Simulation summary

PBEsol run on caesium dichloroiodide [R-3m, no. 166], point defect Te(I), 1-in-8 replacement finished: cell parameter a = 6.198 Å, unit-cell parameter c = 12.25 Å, mean distance between the dopant and its 2 nearest neighbours = 2.557 Å, atomic volume change ΔΩ/Ω_0 = -0.607 %
PBE run on lithium carbide LiC6 [P6/mmm, no. 191] finished: cell parameter a = 4.326 Å, unit-cell parameter c = 3.735 Å, D_calc = 2.167 g/cm³, mean NN distance = 1.571 Å, separation of the closest pair of atoms = 1.440 Å; vs measured: a = 4.32, c = 3.7 Å (in situ neutron powder diffraction)
PBEsol run on NiCu5 intermetallic [C2/m, no. 12] finished: cell parameter a = 4.338 Å, b lattice parameter = 7.527 Å, unit-cell parameter c = 4.333 Å, D_calc = 9.350 g/cm³, mean NN distance = 2.497 Å, conventional unit cell angle β = 109.1 degrees
PBEsol run on In6N5P [P3m1, no. 156], point defect Sn(In) (site 2 of 6), 1-in-24 replacement finished: cell parameter a = 3.620 Å, unit-cell parameter c = 17.86 Å, mean distance between the dopant and its 4 nearest neighbours = 2.122 Å, atomic volume change ΔΩ/Ω_0 = 0.204 %
PBE run on vanadium chromium aluminum oxide VCr2AlO6 [R3, no. 146], point defect Si(Al), 1-in-4 replacement (remark: not the ground state) finished: cell parameter a = 4.983 Å, unit-cell parameter c = 13.55 Å, mean distance between the dopant and its 6 nearest neighbours = 1.838 Å, atomic volume change ΔΩ/Ω_0 = -0.137 %
rev-vdW-DF2 run on lead(II) bromide [P6_3mc, no. 186] finished: cell parameter a = 4.423 Å, unit-cell parameter c = 12.60 Å, D_calc = 5.708 g/cm³, mean NN distance = 3.058 Å, average interlayer distance d = 6.300 Å; vs measured: PbBr2 (Pnma): density 6.68 g/cm³
PBE run on Sn2S3Se [Ima2, no. 46], point defect Ga(Sn) (next to 4 S and 2 Se), 1-in-8 replacement finished: cell parameter a = 7.357 Å, b lattice parameter = 10.70 Å, unit-cell parameter c = 7.514 Å, mean distance between the dopant and its 6 nearest neighbours = 2.567 Å, atomic volume change ΔΩ/Ω_0 = -2.813 %
PBE run on CuNiAl intermetallic [I4mm, no. 107] finished: cell parameter a = 2.942 Å, unit-cell parameter c = 8.424 Å, D_calc = 6.797 g/cm³, mean NN distance = 2.483 Å, separation of the closest pair of atoms = 2.457 Å
r²SCAN run on HfTaC2 [Cm], N substituting for C (site 1 of 6), 8.33% N finished: cell parameter a = 16.68 Å, b lattice parameter = 3.206 Å, unit-cell parameter c = 5.564 Å, mean distance between the dopant and its 6 nearest neighbours = 2.282 Å, atomic volume change ΔΩ/Ω_0 = -0.384 %
PBE run on magnesium metasilicate [P-1, no. 2], point defect Al(Mg), 1-in-6 replacement finished: cell parameter a = 2.975 Å, b lattice parameter = 5.557 Å, unit-cell parameter c = 6.480 Å, mean distance between the dopant and its 6 nearest neighbours = 1.980 Å, atomic volume change ΔΩ/Ω_0 = -0.802 %
PBE run on PtNiGeSi [P2_1/m, no. 11] finished: cell parameter a = 5.379 Å, b lattice parameter = 3.576 Å, unit-cell parameter c = 6.090 Å, D_calc = 10.05 g/cm³, mean NN distance = 2.386 Å, conventional unit cell angle β = 90.05 degrees
r²SCAN run on Sn3Ge5Si4 [P3m1, no. 156] finished: cell parameter a = 4.098 Å, unit-cell parameter c = 20.38 Å
LDA run on titanium niobium oxide TiNbO4 [Cmmm, no. 65] finished: cell parameter a = 6.568 Å, b lattice parameter = 6.698 Å, unit-cell parameter c = 2.934 Å, D_calc = 5.269 g/cm³, mean NN distance = 1.964 Å, separation of the closest pair of atoms = 1.953 Å
PBE+D3(BJ) run on TiAsCl [P3m1], under +1% of biaxial strain in the (0001) plane finished: cell parameter a = 3.492 Å, unit-cell parameter c = 5.870 Å
PBE+D3(BJ) run on indium monotelluride [P6_3/mmc, no. 194] finished: cell parameter a = 4.317 Å, unit-cell parameter c = 17.57 Å, D_calc = 5.678 g/cm³, mean NN distance = 2.825 Å, average interlayer distance d = 8.785 Å; vs measured: InTe (tetragonal, I4/mcm): density 6.29 g/cm³
r²SCAN run on Mg2GeSiN4 [P2_1, no. 4], point defect Al(Mg) (site 1 of 2), 1-in-8 replacement finished: cell parameter a = 5.404 Å, b lattice parameter = 5.067 Å, unit-cell parameter c = 6.532 Å, mean distance between the dopant and its 4 nearest neighbours = 1.919 Å, atomic volume change ΔΩ/Ω_0 = 0.266 %
PBEsol run on B20 RuGe [P2_13, no. 198] finished: cell parameter a = 4.830 Å; vs measured: a = 4.846 Å (FeSi type, x-ray diffraction)
PBE run on Ge7Si5 [Cm, no. 8] finished: cell parameter a = 17.33 Å, b lattice parameter = 3.990 Å, unit-cell parameter c = 7.983 Å, conventional unit cell angle β = 103.3 degrees
PBEsol run on indium vanadium carbide InVC2 [Cm, no. 8], +1.5% biaxial strain in the (11-20) plane, indexed on the ordered cell finished: cell parameter a = 5.984 Å, b lattice parameter = 3.358 Å, unit-cell parameter c = 5.863 Å
PBE run on Ni4As3Sb [Pmm2, no. 25] finished: cell parameter a = 3.728 Å, b lattice parameter = 5.073 Å, unit-cell parameter c = 6.489 Å, D_calc = 7.866 g/cm³, mean NN distance = 2.463 Å, average distance d_avg from Sb to the 6 nearest atoms = 2.569 Å
PBE run on orthorhombic barium disilicide, point defect N(Si) (site 3 of 3), 1-in-16 replacement finished: cell parameter a = 9.109 Å, b lattice parameter = 6.738 Å, unit-cell parameter c = 11.47 Å, mean distance between the dopant and its 3 nearest neighbours = 1.901 Å, atomic volume change ΔΩ/Ω_0 = -0.890 %
r²SCAN run on BLiO₄Si [I-4, #82], substitutional Zn on the B site, site fraction 1/5 finished: cell parameter a = 4.410 Å, unit-cell parameter c = 7.157 Å, mean distance between the dopant and its 4 nearest neighbours = 1.864 Å, atomic volume change ΔΩ/Ω_0 = 5.752 %
r²SCAN run on AlB2-type zirconium diboride [P6/mmm, no. 191] finished: cell parameter a = 3.168 Å, unit-cell parameter c = 3.551 Å; vs measured: a = 3.17, c = 3.53 Å
PBE run on barium aluminum phosphide BaAl2P2 [P6_3/mmc, no. 194], point defect Se(P), 1-in-12 replacement finished: cell parameter a = 3.971 Å, unit-cell parameter c = 18.00 Å, mean distance between the dopant and its 3 nearest neighbours = 2.643 Å, atomic volume change ΔΩ/Ω_0 = 0.447 %
LDA run on YScGaN3 [P3m1] finished: cell parameter a = 3.207 Å, unit-cell parameter c = 7.627 Å
r²SCAN+D3(BJ) run on PAsO4 [Pnma, no. 62] finished: cell parameter a = 8.334 Å, b lattice parameter = 5.033 Å, unit-cell parameter c = 7.154 Å; vs measured: a = 8.431, b = 5.023, c = 7.204 Å (diffraction, on the paper's own axes)
rev-vdW-DF2 run on SnBiSbSe4 [R3m], Cl substituting for Se (next to 3 Bi and 3 Sb), 1 in 16 finished: cell parameter a = 4.155 Å, unit-cell parameter c = 39.51 Å, mean distance between the dopant and its 6 nearest neighbours = 3.109 Å, atomic volume change ΔΩ/Ω_0 = 0.502 %
PBEsol run on Si3Ge3N8 [Pm, no. 6], point defect Al(Ge) (site 1 of 3), 1-in-6 replacement finished: cell parameter a = 7.845 Å, b lattice parameter = 2.990 Å, unit-cell parameter c = 7.847 Å, mean distance between the dopant and its 4 nearest neighbours = 1.828 Å, atomic volume change ΔΩ/Ω_0 = 0.324 %
r²SCAN run on HfZr2Ti2N5 [Cm], O substituting for N (next to 1 Hf, 1 Ti and 4 Zr), 1 in 15 finished: cell parameter a = 10.46 Å, b lattice parameter = 3.152 Å, unit-cell parameter c = 7.719 Å, mean distance between the dopant and its 6 nearest neighbours = 2.326 Å, atomic volume change ΔΩ/Ω_0 = 0.090 %
r²SCAN run on tantalum niobium carbide TaNbC2 [P4/mmm, no. 123], point defect Hf(Nb), 1-in-8 replacement finished: cell parameter a = 3.170 Å, unit-cell parameter c = 4.482 Å, mean distance between the dopant and its 6 nearest neighbours = 2.252 Å, atomic volume change ΔΩ/Ω_0 = 0.582 %
PBEsol run on WMoN2 [P-3m1], Nb substituting for W, 1 in 9 finished: cell parameter a = 2.833 Å, unit-cell parameter c = 5.693 Å, mean distance between the dopant and its 6 nearest neighbours = 2.179 Å, atomic volume change ΔΩ/Ω_0 = 0.350 %
PBEsol run on NaMgF3 [Cmcm] finished: cell parameter a = 3.002 Å, b lattice parameter = 10.05 Å, unit-cell parameter c = 7.362 Å